Formula, Space group, System, Functional, Remark, Result, observed
Dy2PbTe4, P2/m, -, r2SCAN, -, K_0 36 GPa, -
Cu2NaO2, Pnma, -, "Meep, on r2SCAN with the gap of HSE06", -, wire-grid PER at 365 nm 5.9 dB; transmission of the wire grid at 365 nm 84 %, -
InScTe3, R3m, -, "r2SCAN+rVV10, Reuss's bound at 300 K", -, r2SCAN+rVV10 bulk modulus (Reuss average) at 300 K 27.2 GPa, -
M'-O4TaY, -, -, r2SCAN, -, volume 12.3 Å³ per atom, volume = 12.25 Å³/atom (diffraction)
N2SiTi4, Cmcm, -, r2SCAN, -, K_0 206 GPa, -
AgTe3, Im-3m, -, G0W0@r2SCAN, -, G0W0 electron inelastic mean free path at 5 eV 3.8 nm; τ_h at 2 eV (G₀W₀) 4.3 fs; hole IMFP at 2 eV (G0W0) 4.2 nm, -
Cu2Mg(PO4)2, P21/c, temperature: 300, r2SCAN+U, -, "4-phonon to total scattering rate ratio τ_4ph⁻¹/τ_tot⁻¹ for heat-carrying modes (phonon BTE, r2SCAN+U, 300 K) 12.0 %; r2SCAN+U BTE phonon MFP at 50% thermal conductivity accumulation at 300 K 28.3 nm", -
GaSe4Ta4Te4, F-43m, -, r2SCAN, -, current spin polarisation (positive for majority spin) 36 %; minimum plasma frequency over all directions 0.55 eV; maximum plasma frequency over all directions 0.55 eV; resistivity–mean free path product 133.9 10⁻¹⁶ Ω m²; product of bulk resistivity and mean free path along the most favourable axis 133.9 10⁻¹⁶ Ω m²; ρ_0λ along the worst transport axis 133.9 10⁻¹⁶ Ω m², -
N2SiSr, P2_1/c, -, r2SCAN, -, net spin moment 0.00 Bohr magnetons per atom, -
Ca2Si, Fm-3m, -, r2SCAN, -, "lattice thermal conductivity along the most conductive direction at 300 K (BTE, r2SCAN) 8.94 W m-1 K-1", -
O12P4Sn, Pbcn, -, r2SCAN, -, shear modulus μ 20 GPa; Young modulus 46 GPa, -
MnSb2O6, P321, (11-21) surface, r2SCAN+U, may be polar, surface energy γ 1.26 J/m^2, -
(100) GaLa2N3 surface, C2/c, -, r2SCAN, -, surface energy γ 1.22 J/m^2, -
CdMg5S6, P31m, -, r2SCAN, -, ΔH_f -1.51 eV per atom, -
Al4C5Ti2, R-3m, -, r2SCAN, -, mass density 3.65 g cm⁻³; formation energy ΔE_cp relative to the most competing phases 73 meV atom⁻¹; cohesive energy 6.05 eV per atom; total density of states (TDOS) at E_F 0.18 per eV per atom, -
(10-10) InN3Ti4 surface, P6_3/mmc, -, r2SCAN, -, surface energy γ 1.84 J/m^2, -
In2O7Si2, P2_1/c, "temperature: 300, mass of: In, mass: 27.0", "Boltzmann equation in r2SCAN, with In's mass set to 27", -, "average lattice thermal conductivity at 300 K (BTE, r2SCAN) with the atomic mass of one element changed 9.74 W m-1 K-1; largest principal value of the r2SCAN BTE lattice thermal conductivity tensor at 300 K with the mass of one element artificially altered 10.97 W m-1 K-1; κ_lat along the lowest-conductivity axis (T = 300 K, BTE, r²SCAN, mass of one atomic species changed) 9.02 W m-1 K-1; ratio of maximum to minimum directional lattice thermal conductivity at 300 K from the Boltzmann transport equation with r2SCAN and an altered atomic mass for one element 1.22; r2SCAN BTE isotope-pure κ_ph at T = 300 K, averaged over directions, with one element assigned a different mass 9.76 W m-1 K-1; mean fractional linewidth ⟨Γ/ω⟩ at T = 300 K from the phonon BTE (r2SCAN, one element assigned a different mass) 1.60 %", -
Bi3GaS6, Cmc2_1, -, HSE06, -, volume 24.9 Å³ per atom, -
Co2InY2, Cmmm, -, r2SCAN, -, net spin moment 0.00 Bohr magnetons per atom, -
ScTiSn, I4/mmm, -, r2SCAN, -, volume 21.8 Å³ per atom, -
Cu2GeTe2S, Imm2, -, r2SCAN, -, shear modulus μ 26 GPa; Young modulus 68 GPa, -
CdTlZr2, Cmmm, -, r2SCAN, -, ΔH_f -0.17 eV per atom, -
Sr3Os2O9, R-3m, -, r2SCAN, -, K_0 125 GPa, -
Mg2MnWO6, R3, -, r2SCAN+U, -, "r2SCAN+U BTE phonon MFP at 50% thermal conductivity accumulation at 300 K 49.2 nm; 4-phonon to total scattering rate ratio τ_4ph⁻¹/τ_tot⁻¹ for heat-carrying modes (phonon BTE, r2SCAN+U, 300 K) 4.8 %", -